According to r2SCAN+rVV10, GdOI (space group P4/nmm, No. 129) has an exfoliation energy of 16.2 meV/Å².
According to r2SCAN+rVV10, Ca2PI (space group R-3m) has a volume of 29.2 Å³ per atom. Measurements on it find a volume of 29.75 Å³/atom (diffraction).